Simulation summary

Crystal & Symmetry & System & Theory & Atomic volume [Å³ per atom] & expt. \\
\hline
Mg3VO4 & No. 13 & - & r2SCAN+U & 9.5 & - \\
Pd3S2 & No. 155 & - & r2SCAN meta-GGA & 17.2 & - \\
GdAlO2 & No. 123 & - & r2SCAN meta-GGA & 12.2 & - \\
Sn2VO4F & No. 14 & - & r2SCAN+rVV10 & 13.3 & - \\
AlTaWO7 & No. 52 & - & r2SCAN+rVV10 & 10.6 & - \\
ScMoCrMn3 & P63mc & - & r2SCAN meta-GGA & 15.0 & - \\
Fe2NbSb & Pmn21 & no spin & r2SCAN+rVV10 & 14.5 & - \\
Ba2CuSe3 & No. 62 & - & r2SCAN meta-GGA & 29.2 & - \\
Fe6SnGe & No. 123 & - & r2SCAN meta-GGA & 13.1 & - \\
SmScRu2Si2 & No. 31 & - & r2SCAN meta-GGA & 17.3 & - \\
Sc3MgSi & Cmce & - & r2SCAN meta-GGA & 22.1 & - \\
Zn2PtO4 & No. 74 & - & r2SCAN meta-GGA & 11.2 & - \\
CrFe3As3 & No. 62 & - & r2SCAN+rVV10 & 14.9 & - \\
Hf2MnZn3 & R-3m & - & r2SCAN meta-GGA & 16.2 & - \\
SrNiAg & No. 62 & - & r2SCAN meta-GGA & 21.9 & - \\
Ti5Co2Pd13 & C2/m & - & r2SCAN meta-GGA & 14.4 & - \\
Ti3Ta2N4 & No. 164 & - & r2SCAN meta-GGA & 10.8 & - \\
Y2Pt3Si & No. 7 & - & r2SCAN meta-GGA & 19.3 & - \\
BaCaS2 & No. 12 & - & r2SCAN meta-GGA & 28.5 & - \\
NbRu3SnSb3 & No. 146 & - & r2SCAN+rVV10 & 18.1 & - \\
KAlBi & No. 12 & - & r2SCAN meta-GGA & 34.8 & - \\
Ni3GeS5 & R-3m & - & r2SCAN+rVV10 & 16.2 & - \\
Ba4CeIr2O12 & No. 166 & - & r2SCAN meta-GGA & 14.8 & - \\
AgCuPO4 & No. 14 & - & r2SCAN+rVV10 & 11.4 & volume 11.65 Å³/atom (293 K, diffraction) \\
V2WO7 & No. 14 & - & r2SCAN+U & 10.6 & - \\
Co2Ga3 & I4/mmm & - & r2SCAN meta-GGA & 13.9 & - \\
Ba2SnO3 & No. 164 & - & r2SCAN meta-GGA & 21.2 & - \\
Mn3GeC & No. 140 & - & r2SCAN meta-GGA & 11.6 & volume 11.68 Å³/atom (diffraction) \\
FeScSe3 & C2/m & - & r2SCAN+rVV10 & 21.8 & - \\
NaZnBi & No. 216 & - & vdW-DF-cx & 25.2 & - \\
MoSe & No. 139 & - & r2SCAN+rVV10 & 20.3 & - \\
Ag2ScSbO5 & No. 14 & - & r2SCAN+rVV10 & 13.3 & - \\